DFT results

* tantalum carbide (TaC) in No. 139, V(Ta)^× defect, 32-atom supercell at -1.6% equibiaxial strain parallel to (001), C-rich growth conditions: rSCAN (remark: doubtful: it includes the strain energy of another functional's geometry) defect formation energy 2.45 eV
* YScSi2O7 in No. 5, V(O)^× defect (site 3 of 4), 33-atom supercell, referenced to the pure elements: MACE-MPA-0 (machine-learned potential) defect formation energy 5.97 eV
* CoGa3 in P42/mnm: MACE-MPA-0 (machine-learned potential) energy of formation -0.28 eV per atom [observed: formation enthalpy = -118 kJ/mol (give or take 0.023, by high-temperature direct synthesis calorimetry)]
* Hf3TiS8 (hafnium titanium sulfide) in No. 10, V(Hf)^× defect (site 3 of 3), 24-atom supercell, referenced to the pure elements: DFT-LDA (remark: doubtful: it includes the strain energy of another functional's geometry) defect formation energy 9.28 eV
* Ca2Mg2CdCuS6 in No. 157: PET-OMat-S (machine-learned potential) highest zone-centre vibration of the computed cell 300.7 cm⁻¹
* AlBN2 in No. 156, (11-20) face, 5.7 Å thick film: HSE06@PBE electron affinity 2.41 eV
* Co-Ru compound CoRu, (001)-cut slab, around 12 Å in thickness: r2SCAN meta-GGA (remark: doubtful) work function 5.03 eV
* Ga3AlN4 (gallium aluminum nitride) in No. 26: DFT (PBE) lattice constant a 3.195 Å, lattice constant b 11.06 Å, lattice constant c 5.194 Å